{"formula": "ScB3N4", "sg": "P-43m", "xc": "HSE06", "computed E_gap [eV]": 4.22}
{"formula": "CrMoN₂", "sg": "P4/mmm", "case": "P = 3 GPa", "xc": "HSE03", "remark": "doubtful", "computed E_gap [eV]": 0.00}
{"formula": "hafnium(IV) sulfide", "sg": "P4₂/nmc", "xc": "r2SCAN+rVV10", "computed E_gap [eV]": 0.99, "measured": "HfS2 (1T octahedral layered, P-3m1): band gap = 1.96 eV"}
{"formula": "9R copper", "xc": "HSE06", "computed E_gap [eV]": 0.00, "measured": "Cu (Fm-3m): band gap = 0 eV (a metal, no gap)"}
{"formula": "VRe", "sg": "Imma", "xc": "vdW-DF3-opt1", "computed E_gap [eV]": 0.00}
{"formula": "BeCu₄S₅", "sg": "R3m", "case": "+0.5% isotropic strain within the (11-20) plane", "xc": "PBEsol", "computed E_gap [eV]": 0.00}
{"formula": "In₂Ni₃Pd₂", "sg": "C2/m", "case": "shear strain of +1.5% between the [100] and [010] directions", "xc": "HSEsol", "computed E_gap [eV]": 0.00}
{"formula": "TiBi2ScO6", "sg": "R3", "case": "on the lattice of TiBi2FeO6", "xc": "HSE06", "remark": "doubtful: a missing or small moment may come from starting with too little spin, or none", "computed E_gap [eV]": 0.00}
{"formula": "BiLuZr", "sg": "P4/nmm", "xc": "HSE06", "computed E_gap [eV]": 0.00}
{"formula": "C8H18N2O4", "sg": "C2/m", "case": "at 4 GPa", "xc": "GW (G0W0@r2SCAN)", "computed E_gap [eV]": 7.83}
{"formula": "CV₂", "sg": "Pbcn", "case": "uniaxially strained by +2% along [100]", "xc": "MS-B86bl", "computed E_gap [eV]": 0.00, "measured": "unstrained VC0.5 (alloy, orthorhombic, Pbcn): band gap = 0 eV (a metal, no gap)"}
{"formula": "Cd₄S₂SeTe", "sg": "P3m1", "xc": "HSE06", "computed E_gap [eV]": 0.84}
{"formula": "C₄CoCsO₄", "sg": "I-4", "xc": "HSE06", "computed E_gap [eV]": 5.15}
{"formula": "AcAgBi₂Li₂", "sg": "P-3m1", "case": "constrained to the NaLi₂AcBi₂ lattice", "xc": "TASK", "computed E_gap [eV]": 0.87}
{"formula": "CaINSr", "sg": "P-3m1", "case": "ordered, space group P3m1, 50% unlike pairs", "xc": "HSE06", "computed E_gap [eV]": 3.02}
{"formula": "Cl₄H₂Si₂", "sg": "P2₁/c", "case": "constrained to the Ge₂H₂Cl₄ lattice", "xc": "B3PW91", "computed E_gap [eV]": 6.17}
{"formula": "S₅Se₃Ta₄", "sg": "R3m", "xc": "HSE06+D3(BJ)", "computed E_gap [eV]": 0.00}
{"formula": "C₇H₆N₄Se₃", "sg": "P-1", "case": "constrained to the C₇H₆N₄S₃ lattice", "xc": "LDA", "computed E_gap [eV]": 1.28}
{"formula": "beta-cristobalite silicon(IV) oxide", "sg": "I-42d", "xc": "DD-r2SCANH", "computed E_gap [eV]": 10.57, "measured": "SiO2 (phase not stated): band gap = 9.0 eV (300 K)"}
{"formula": "GeMnTe₄Tl₂", "sg": "I-42m", "xc": "HSE06", "computed E_gap [eV]": 0.98}
{"formula": "O₆PtSr₂Zr", "sg": "I4/m", "xc": "N12-SX", "computed E_gap [eV]": 3.56}
{"formula": "CaCdC2O6", "sg": "R-3", "xc": "GW (G0W0@PBEsol)", "computed E_gap [eV]": 5.93}
{"formula": "BaBiO₆SnSr", "sg": "F-43m", "xc": "PBEsol", "computed E_gap [eV]": 0.00}
{"formula": "Cd₂O₈V₃", "sg": "C2/m", "xc": "HSE06", "computed E_gap [eV]": 2.44}